DFT results

tetragonal AlBAs<sub>2</sub> (P-4m2, tetragonal), +2% biaxial strain in the (001) plane, other dimensions held by PBE+D3(BJ) => mean electron mass 0.21 electron masses
D022 TaAl<sub>3</sub> by GGA-PBE => volume 15.9 Å³ per atom [experiment: volume 15.75 Å³/atom (293 K, diffraction)]
tetragonal ordered AlAs<sub>0.25</sub>P<sub>0.75</sub> (P-4m2, tetragonal) by PET-MAD-S 1.6 (machine-learned potential) => bulk modulus 76 GPa
hexagonal HfB<sub>2</sub> by GGA-PBE => lowest optical phonon at the zone centre (negative if imaginary) 438.6 cm⁻¹